Calculated properties

With MACE-MPA-0 (machine-learned potential), we obtain for tetragonal YOCl a volume per atom of 16.9 Å3/atom. In experiments on it, the volume is 16.75 Å³/atom (diffraction).

Calculations on VSnSe4 in P-3m1 (nonmagnetic calculation) with PBE+D3(BJ) yield a density of states N(E) averaged over approximately EF ± 0.4 eV of 0.617 states/eV per atom and a total energy referenced to the ferromagnetically initialised calculation of 152.7 meV per V atom.

Calculations on GeS2 in Ibam (+2.4% biaxial strain in the (001) plane, other dimensions held) with HSE06+D3(BJ) yield a theoretical Eg of 3.20 eV. As measured, unstrained GeS2 (phase not stated) has a band gap of 3.4 eV.

With PBEsol, we obtain for Ga2AlP2As in P3m1 (with the lattice vectors of In2AlP2As) (remark: doubtful: the gap is so narrow that the bands may be crossed or inverted) a theoretical Eg of 0.10 eV.

With rVV10, we obtain for molybdite (MoO3) a heat of formation of -2.09 eV atom⁻¹. Measurements on it find a formation enthalpy of -745 kJ/mol (orthorhombic, 298 K).

With r²SCAN, we obtain for cubic WO3 ((001) biaxial strain, ε = +0.8%) (remark: without LO-TO splitting) a highest phonon wavenumber at q = 0 (without LO–TO splitting) of 584 cm⁻¹.

Calculations on Sn2GeSi3N8 in Pm with LDA yield an electron effective mass of 0.35 m₀.

With PBEsol, we obtain for CdSiSe2 in P-6m2 (uniaxial [0001] strain of -3%) a density of states N(E) averaged over approximately EF ± 0.2 eV of 0.258 states/eV per atom.

With PBEsol, we obtain for VWO5 in Amm2 a magnetic moment of 0.11 μ_B/atom.

With PBE, we obtain for SnCdO2 in Cm (Cm order with 100% unlike pairs) a lattice constant a of 14.91 Å, a lattice parameter b of 5.627 Å, a length of lattice vector c of 5.590 Å, a ρ of 5.675 g/cc, a mean nearest-neighbour (NN) spacing of 2.156 Å and a conventional unit-cell parameter β of 99.94 °.

With PBE, we obtain for Au2BiSbS4 in Cc (uniaxial [001] strain of +1.5%) (remark: doubtful: the cell may not be fully relaxed) a directional harmonic mean hole mass ⟨1/mh*⟩⁻¹ of 0.687 m₀, an E_strained − E_unstrained of 0.161 meV/atom and a uniaxial stress (tension positive) of 0.048 GPa.

With PBE, we obtain for CaTiCo10 in P6/mmm ((0001) biaxial strain, ε = -1.5%) (remark: doubtful) a lattice constant a of 4.702 Å, a length of lattice vector c of 8.040 Å, a ρ of 7.306 g/cc, a mean nearest-neighbour (NN) spacing of 2.436 Å, a minimum distance from Ca to its nearest neighbors of 2.715 Å and a longest Ca–X distance (X = first-shell neighbor) of 2.715 Å.

With rev-vdW-DF2, we obtain for PbZnSe2 in P-6m2 a mean nearest-neighbour (NN) spacing of 2.587 Å, a lattice constant a of 4.039 Å and an average distance from the Se site to its 3 nearest neighbors of 2.590 Å.

Calculations on HfNbCN in P3m1 with PBE yield a density of states N(E) averaged over approximately EF ± 0.2 eV of 0.174 states/eV per atom and a mean Fermi velocity ⟨vF⟩ of 4.638 10⁵ m/s.

Calculations on a sheet of Ge2SiP3 (+4.5% biaxial strain in its plane) with HSE06@PBE yield a theoretical Eg of 1.83 eV.

With r2SCAN+rVV10, we obtain for AlB3N4 in Imm2 (at 1 GPa) a longest N–X distance (X = first-shell neighbor) of 1.564 Å and a (V − V0)/V0 of -2.586 %.

With PET-OMat-S (machine-learned potential), we obtain for TiCoCu in Imma (remark: without LO-TO splitting) a highest phonon wavenumber at q = 0 (without LO–TO splitting) of 386 cm⁻¹.

With PET-OMat-S (machine-learned potential), we obtain for MgCd3 in P-6m2 a bulk modulus B of 38 GPa. Experiment gives MgCd3 (P63/mmc) a bulk modulus of 40.1 GPa (Voigt average from measured stiffnesses).

With PBE, we obtain for Mg4As2O9 in P-3 (ordered, space group P-3, 25% unlike pairs) a heat of formation of -1.72 eV atom⁻¹.

Calculations on PbCdTe2 in R-3m (+2.4% uniaxial strain along [0001], other dimensions held) with PBEsol yield a theoretical Eg of 0.00 eV.

With PBE, we obtain for SnGeSi4N8 in Pm (uniaxial [100] strain of +2.4%) a lattice constant a of 8.075 Å, a lattice parameter b of 3.031 Å, a length of lattice vector c of 7.953 Å, a ρ of 4.102 g/cc, a mean nearest-neighbour (NN) spacing of 1.776 Å and a minimum distance from Sn to its nearest neighbors of 1.952 Å.

Calculations on ordered Sn0.2Si0.8C in P3m1 with GFN1-xTB (tight binding) yield an electron effective mass of 0.75 m₀.

Calculations on GeSi2N4 in Pm (uniaxial [001] strain of -1%) with PBE yield a directional harmonic mean hole mass ⟨1/mh*⟩⁻¹ of 1.186 m₀, an E_strained − E_unstrained of 0.996 meV/atom and a uniaxial stress (tension positive) of -2.533 GPa.

With PW91, we obtain for Li2HfWO6 in R3 (uniaxially strained by -4.5% along [0001], zero transverse strain) (remark: doubtful) a directional harmonic mean hole mass ⟨1/mh*⟩⁻¹ of 3.247 m₀.

With rev-vdW-DF2, we obtain for Ge2SbAlTe5 in P3m1 (ordered, space group P3m1, 10% unlike pairs) a ρ of 6.048 g/cc, a mean nearest-neighbour (NN) spacing of 2.883 Å, a lattice constant a of 4.136 Å and a length of lattice vector c of 34.55 Å.

With PBE, we obtain for Sr3PBi in P-6m2 a heat of formation of -0.77 eV atom⁻¹.

Calculations on CdMn3Se4 in P3m1 (+0.8% biaxial strain in the (0001) plane) with optB86b-vdW+U yield a magnetic moment of 1.88 μ_B/atom.

With r2SCAN+rVV10, we obtain for demicheleite-(Cl) (BiSCl) (uniaxial [010] strain of -3%) a theoretical Eg (direct) of 2.305 eV. As measured, unstrained BiSCl (Pnma) has a band gap of 1.9 eV (powder).

Calculations on Fe2Co2Ni in R3m with MACE-MPA-0 (machine-learned potential) yield a heat of formation of 0.06 eV atom⁻¹.

Calculations on PbSnSSe in R3m ([1-100]–[0001] shear strain: +4.5%) with HSE06 yield a theoretical Eg (direct) of 0.439 eV.

With PBEsol, we obtain for La3Pb in Pm-3m (remark: doubtful) a mean Fermi velocity ⟨vF⟩ of 3.133 10⁵ m/s.

Calculations on Ba3CdTa2O9 in P-3m1 ((0001) biaxial strain, ε = -0.75%) with SevenNet-0 (machine-learned potential) yield an E_strained − E_unstrained of 1.203 meV/atom and a mean in-plane stress (negative in compression) of -1.722 GPa.